Simulation summary

Experiment gives VPt3 (Cu3Au type, Pm-3m) a saturation moment per atom of 0.0253 μB (atomically ordered).
Task: estimate the DFT-PBEsol result for VPt$_3$ [No. 194] (remark: doubtful: two programs disagree under PBEsol).
Answer: net moment 0.02 μB per atom

Task: estimate the DFT-r2SCAN result for Co$_2$Cu$_4$AgAl [No. 25].
Answer: net moment 0.36 μB per atom

Q: What does AM05 give for ZrNbVN3 [Imm2]?
A: The net moment is 0.10 μB per atom.

Task: estimate the vdW-DF-C09 result for FeGe$_2$F$_6$ [No. 2] (ε$_{biax}$ = -3% in the (001) plane, all other strains zero).
Answer: net moment 0.44 μB per atom

Q: What does DFT-PBEsol give for CoNi2Al [P4/mmm]?
A: The net moment is 0.44 μB per atom.

Q: What does DFT-r2SCAN give for orthorhombic LaVO3 [Imma, #74] (on the lattice of LaCrO3)?
A: The net moment is 0.00 μB per atom.

Q: What does BEEF-vdW give for HfTi$_2$Cr$_2$N$_5$ [No. 166] (remark: not the ground state)?
A: The net moment is 0.43 μB per atom.

In the lab, Co3SmB2 (P6/mmm) shows a saturation moment per atom of 0.03 μB (powder, 4.2 K, magnetization in fields to 5 T).
Q: What does WC give for hexagonal Co3SmB2 [P6/mmm, no. 191]?
A: The net moment is 0.80 μB per atom.